We ran r2SCAN+rVV10 on MgSn2Sb2 in P6_3/mmc and found that its crystallographic density Dx is 5.91 g/cm³, its E_compound − E_competing phases is 106 meV per atom, its cohesion energy is 2.93 eV atom⁻¹ and its D(EF) is 0.29 per eV per atom.
When Cu3Al20Sb21 in P1 is calculated with r²SCAN, the E_compound − E_competing phases is 51 meV per atom.
When Cs3AgO in P6_3/mmc is calculated with r²SCAN, the V/N is 40.6 Å³/atom.
We ran r²SCAN on MoCoPt2 in P6_3/mmc and found that its enthalpy of formation is -0.01 eV atom⁻¹.
We ran r2SCAN+U+rVV10 on MoOBr2 in C2/c and found that its shear modulus μ is 29 GPa and its elastic modulus (E) is 73 GPa.
We ran r²SCAN on AgPt2S3 in P42/mmc and found that its net magnetization is 0.00 μB/atom.
We ran r²SCAN on CoNi2Ge2 in Pbcm and found that its V/N is 12.3 Å³/atom.
When Hf(CO3)2 in P-1 is calculated with r2SCAN+rVV10, the crystallographic density Dx is 5.06 g/cm³, the E_compound − E_competing phases is 52 meV per atom and the cohesion energy is 6.51 eV atom⁻¹.
When Cr2Mn3 in I4/mmm is calculated with r2SCAN+rVV10 (remark: the magnetic order is undecided), the maximum local moment m_max is 3.45 μ_B, the saturation magnetization is 0.76 T and the modulus of the electron spin polarization P(EF) is 35 %.
When NbV2As3 in P-6m2 is calculated with r²SCAN, the incompressibility is 120 GPa.
We ran r2SCAN+U on ε-TiO (nonmagnetic calculation) and found that its V/N is 10.3 Å³/atom. When TiO (Fm-3m) is measured, the volume is 9.11 Å³/atom (diffraction).
When YMn3GaGe in P-6m2 is calculated with r²SCAN, the crystallographic density Dx is 6.20 g/cm³, the cohesion energy is 3.78 eV atom⁻¹ and the D(EF) is 0.479 per eV per atom.
When CuMn2WN4 in I-4 is calculated with r²SCAN, the shear modulus μ is 46 GPa and the elastic modulus (E) is 126 GPa.
When TiFe2ZnC2 in P63/mmc is calculated with r²SCAN, the crystallographic density Dx is 6.59 g/cm³, the E_compound − E_competing phases is 168 meV per atom, the cohesion energy is 5.29 eV atom⁻¹ and the D(EF) is 0.46 per eV per atom.
We ran r²SCAN on the (100) face of Li4Mn4CN2S in Pnc2 and found that its γ_surf is 0.57 J/m2.
When Ag5SbPON in Pmma is calculated with r2SCAN+rVV10, the V/N is 18.4 Å³/atom.
When Bi2NiS5 in C2/m is calculated with r2SCAN+rVV10, the calculated bandgap is 0.41 eV.
We ran r2SCAN+U on Li5Cr6O12 in C2/c and found that its V/N is 9.1 Å³/atom.
We ran r2SCAN+U on Na2FeIrO6 in P2_1/c and found that its crystallographic density Dx is 5.92 g/cm³, its E_compound − E_competing phases is 38 meV per atom and its D(EF) is 0.21 per eV per atom.
We ran r²SCAN on TiAu8 in I4/mmm and found that its maximum local moment m_max is 0.89 μ_B, its saturation magnetization is 0.00 T, its modulus of the electron spin polarization P(EF) is 0.00 % and its min(E_non-FM) − EFM is -19.4 meV per magnetic atom.
When the (21-31) face of NbRu3SnSb3 in R3 is calculated with r2SCAN+rVV10, the γ_surf is 1.08 J/m2.
When CuZr2O5 in P2_1 is calculated with r²SCAN, the maximum local moment m_max is 0.59 μ_B, the saturation magnetization is 0.00 T and the min(E_non-FM) − EFM is -57.9 meV per magnetic atom.
When LiCuMn3Te4 in Pna2_1 is calculated with r²SCAN, the maximum local moment m_max is 4.46 μ_B, the saturation magnetization is 0.00 T and the min(E_non-FM) − EFM is -93 meV per magnetic atom.
We ran r²SCAN on Ti6Co2AuC6 in Cmme (remark: the magnetic order is undecided) and found that its min(E_non-FM) − EFM is -3 meV per magnetic atom.